Simulation summary

[LDA] TaW2ZrS8 (space group Pmm2): calculated bandgap = 0.00 eV
[PBEsol] AlInPO5 (space group P1) (remark: doubtful): m_e* = 1.12 m0
[PBE] In4AsSb3 (space group Amm2, orthorhombic): atomic volume = 34.8 A^3/atom
[PET-OMat-S (machine-learned potential)] Hg3PbS4 (space group Pm-3m, cubic): ΔH_f = -0.08 eV per atom
[r²SCAN] TiNiGe (space group Pnma, orthorhombic), (010) surface, 3.8 Å thin film: work function Φ = 4.42 eV
[PBEsol+D3(BJ)] MgBC (space group P-6m2, hexagonal), (11-20) surface, 10.0 Å thin film: work function Φ = 3.42 eV
[PBE] CaNiZnP2 (space group I-4m2, tetragonal), point defect Ag_Ni, 1-in-5 replacement (remark: doubtful: it includes the strain energy of another functional's geometry): ΔE_sub = 0.90 eV
[PBEsol] CoPd2Ni (space group R3m, rhombohedral): atomic volume = 12.7 A^3/atom
[PBE] LiRhAl2 (space group I4/mmm, tetragonal), neutral point defect V_Rh, (001) biaxial strain ε = +2%, 32-atom cell, relative to the pure elements: E_form = 3.15 eV
[PBEsol] Ir3Pd (space group Pm-3m, cubic): volumetric mass density = 20.01 g/cm³, mean nearest-neighbor separation = 2.716 Å, cell length a = 3.842 Å, mean bond length at the Pd site for 12-fold coordination = 2.716 Å, mean bond length at the Ir site for 12-fold coordination = 2.716 Å
[PET-OMAD-S+D3(BJ) (machine-learned potential)] In2Ga2Se3Te (space group P3m1, trigonal), point defect As_Se (site 3 of 3), 1-in-12 replacement: ΔE_sub = 1.26 eV
[revPBE+D3(BJ)] GaAl4P5 (space group Imm2, orthorhombic), (100) surface, 7.7 Å thin film (remark: doubtful: it includes the strain energy of another functional's geometry): γ_surf = 1.25 J/m2
[PBE] Si5C (space group I-4m2), (100) surface, 7.1 Å film, hydrogen-capped: calculated bandgap = 0.19 eV
[PBE0@PBE] WSSe (space group P-3m1), sheet, 2 layers: calculated E_g^dir = 2.906 eV [measured: WSSe (alloy, P63/mmc): optical gap = 1.77 eV (1 layer, micro-photoluminescence peak)]
[PBE] PtIn2 (space group Fm-3m, cubic), (111) surface, 18.7 Å thin film: γ_surf = 0.72 J/m2
[r²SCAN] sodium metasilicate (space group Cm, monoclinic), neutral point defect V_Si, 36-atom simulation cell: total spin magnetic moment of the cell = 2 μ_B, maximum site-projected spin moment = 0.867 μ_B
[PBE] kesterite-type copper zinc tin sulfide, point defect Nb_Sn, 1-in-4 replacement: cell length a = 5.458 Å, cell length c = 10.93 Å, mean dopant–neighbour distance over the 4 closest atoms = 2.363 Å, ΔV_atom/V_atom = -0.770 %
[HSE06] Sn3S5Se (space group P3m1, trigonal), point defect P_Se, 1-in-4 replacement: calculated largest energy gap near the Fermi level = 0.667 eV, calculated highest occupied to lowest unoccupied eigenvalue gap = 0.000 eV, total spin magnetic moment of the cell = 1 μ_B, maximum site-projected spin moment = 0.227 μ_B
[LDA] SnPbSSe, neutral point defect S_Se in a sheet, 36-atom simulation cell (remark: doubtful): electron affinity = 3.69 eV
[r²SCAN] Ti5C2N3 (space group C2/m, monoclinic), point defect W_Ti (next to 4 C and 2 N), 1-in-15 replacement: N(E) within ~0.4 eV of E_F = 0.316 states/eV per atom
[PBEsol] YSc2InN4 (space group I4/mmm, tetragonal), (100) surface, 4.6 Å thin film: electron affinity = 2.34 eV
[PBEsol] spinel Sc2ZnS4: Voigt–Reuss–Hill shear modulus = 33.64 GPa, aggregate Young's modulus Y (VRH) = 88.88 GPa, second-order elastic constant C11 = 116.4 GPa, second-order elastic constant C12 = 65.96 GPa, second-order elastic constant C44 = 40.81 GPa
[r²SCAN] SrCaW2O8 (space group I-4, tetragonal) (remark: doubtful: it includes the strain energy of another functional's geometry): ΔH_f = -2.87 eV per atom
[r²SCAN] calcium zirconium sulfide (space group R32, rhombohedral) (remark: doubtful: it includes the strain energy of another functional's geometry): ΔH_f = -2.01 eV per atom